Computed values

We ran SevenNet-0 (machine-learned potential) on the (112̄0) trigonal ZnCdO₂ surface (space group P3m1, no. 156) (slab thickness = 13.5 Å) and found that its surface energy σ is 0.54 J m-2.

We ran LDA on the (0001) rhombohedral Ga₂Li₃ surface (space group R3̄m, no. 166) (slab thickness = 4.6 Å) and found that its average DOS within approximately ±0.2 eV of the Fermi level is 0.531 states/eV per atom.

When the (110) tetragonal WGeSi surface (space group I4mm, no. 107) (slab thickness = 11.5 Å) is calculated with PBEsol, the average DOS within approximately ±0.2 eV of the Fermi level is 0.614 states/eV per atom.

We ran PBEsol on cubic Ni₂MnMg₃ (space group Fd3̄m, no. 227) and found that its average DOS within approximately ±0.4 eV of the Fermi level is 0.572 states/eV per atom, its spin polarization near EF is 7.18 % and its largest on-site spin moment is 2.882 μ_B.

We ran SevenNet-l3i5 (machine-learned potential) on a neutral interstitial H atom (Hᵢ) in monoclinic Ti₃HfO₈ (space group Pm, no. 6) (24-atom supercell, referenced to the pure elements) and found that its E_form is 0.36 eV.

When a (111) film of Ag (about 7 Å thick, with Fe for the outermost Ag) is calculated with PBE, the magnetization M is 2.11 μB/atom.

We ran r2SCAN+D3(BJ) on gamma-brass Cd₈Au₅ (remark: doubtful) and found that its average DOS within approximately ±0.4 eV of the Fermi level is 0.201 states/eV per atom.

We ran PET-OMAD-S (machine-learned potential) on Ba3SrBi2 (space group Immm) and found that its atomic volume is 42.2 Å³ per atom.

When a (010) slab of SiCO₄ (approximately 8 Å thick, indexed in the unit cell of the ordered structure) is calculated with rVV10, the VBM depth below vacuum is 8.60 eV.

When a neutral O vacancy (3-fold site) in MgTiO3 (space group C2/m) (30-atom cell, from the pure elements) is calculated with MACE-MPA-0 (machine-learned potential), the E_form is 5.37 eV.

We ran PBE on the (010) surface of Cd4S3Se (space group Cm) (10.6 Å film) and found that its surface energy σ is 0.29 J m-2.

We ran r2SCAN on the (110) zinc-blende InP surface (space group F4̄3m, no. 216) (slab thickness = 8.4 Å) (remark: doubtful: it includes the strain energy of another functional's geometry) and found that its surface energy σ is 0.71 J m-2. Experiment gives it a surface energy of 0.86 J/m² (single crystal, (110) face, indentation bend fracture).

We ran rev-vdW-DF2 on a nanosheet of alpha-GeS (4-layer) and found that its VBM depth below vacuum is 5.08 eV. When GeS (orthorhombic (GeS-type, Pnma)) is measured, the ionisation energy is 5.7 eV (photoemission).

When a nanosheet of monoclinic MoWTe₄ (space group Cm, no. 8) (3-layer) is calculated with AM05 (remark: doubtful), the conduction band minimum below the vacuum level is 3.88 eV.

When a nanosheet of α-Bi₂Se₃ (2-layer) is calculated with r2SCAN+D4, the conduction band minimum below the vacuum level is 5.01 eV.

When monoclinic SnSi₂O₆ (space group C2/c, no. 15) is calculated with rigid-ion Morse (force field), the atomic volume is 12.2 Å³ per atom.

When cubic SnTiSr₂O₆ (space group Fm3̄m, no. 225) is calculated with MACE-MPA-0 (machine-learned potential), the ΔEf is -2.82 eV atom⁻¹.

We ran PBE on the (101̄0) rhombohedral MgCaS₂ surface (space group R3̄m, no. 166) (slab thickness = 5.6 Å) and found that its VBM depth below vacuum is 4.64 eV.

We ran MACE-MPA-0 (machine-learned potential) on a Br substitutional on S (BrS) (site 3 of 4) in orthorhombic W₃NbS₈ (space group Pmm2, no. 25) (site fraction 1/16) (remark: doubtful: it includes the strain energy of another functional's geometry) and found that its substitutional energy is 0.47 eV.

We ran PET-OMAD-S+D3(BJ) (machine-learned potential) on a neutral Zn interstitial in Zn3S2Se (space group Cm) (under +1.2% of biaxial strain in the (11-20) plane ({110} on the underlying cubic axes), 24-atom cell, from the pure elements) and found that its E_form is 2.60 eV.

We ran PBE on RhNiPb4 (space group I422) and found that its elastic stiffness coefficient c33 is 115.1 GPa, its elastic stiffness coefficient c44 is 20.93 GPa, its VRH Poisson's ratio is 0.334, its polycrystalline P-wave velocity is 3.003 km/s, its transverse sound velocity vt of the polycrystalline aggregate is 1.498 km/s and its elastic-constant Debye temperature TD is 177.1 K.

When rokühnite (H₄FeO₂Cl₂) is calculated with LAK, the largest on-site spin moment is 3.666 μ_B.

We ran PBE+D3(BJ) on a nanosheet of monoclinic MoSSe (space group Cm, no. 8) (5-layer) and found that its average nearest-neighbor distance is 2.440 Å, its geometric thickness (center to center of the outermost atoms) is 28.39 Å and its avg. interlayer spacing is 6.250 Å.

When tetragonal CuLaSbO (space group P4/nmm, no. 129) is calculated with PBE, the average DOS within approximately ±0.4 eV of the Fermi level is 0.331 states/eV per atom.

We ran PBEsol on monoclinic SnGeTe₂ (space group Cm, no. 8) and found that its computed lowest direct bandgap is 0.209 eV.

We ran PBE on the (11-20) surface of TaSiC2 (space group R3m) (6.4 Å film) and found that its VBM depth below vacuum is 4.01 eV.

When the (010) orthorhombic Si₃Ge₂Sn surface (space group Imm2, no. 44) (hydrogen-terminated film, 8.1 Å thick) is calculated with HSE06@PBE, the computed lowest direct bandgap is 1.526 eV.

When the (101̄0) trigonal GaAl₂B₃N₃P₃ surface (space group P31m, no. 157) (slab thickness = 4.8 Å) is calculated with PW91, the conduction band minimum below the vacuum level is 3.98 eV.

When an Al substitutional on Si (AlSi) (4-fold site) in monoclinic MnSi₂O₅ (space group C2/c, no. 15) (site fraction 1/8) is calculated with PBEsol, the lattice parameter a is 6.758 Å, the lattice parameter b is 7.950 Å, the c-axis lattice parameter is 6.735 Å, the ⟨d⟩ from the doped site to its 4 NNs is 1.745 Å and the change in average atomic volume is 2.097 %.

When Bi substituting for Ge in KAlGeO4 (space group P31c) (1 in 6) is calculated with LDA (remark: doubtful: it includes the strain energy of another functional's geometry), the substitutional energy is 4.93 eV.

When the (100) tetragonal Mn₂Sb surface (space group P4/nmm, no. 129) (slab thickness = 3.9 Å) is calculated with PBE (remark: not the ground state), the average DOS within approximately ±0.2 eV of the Fermi level is 0.897 states/eV per atom, the spin polarization near EF is -16.57 % and the largest on-site spin moment is 3.707 μ_B.

When AlTaO4 (space group I41md) is calculated with HSE06@PBE, the computed lowest direct bandgap is 4.573 eV.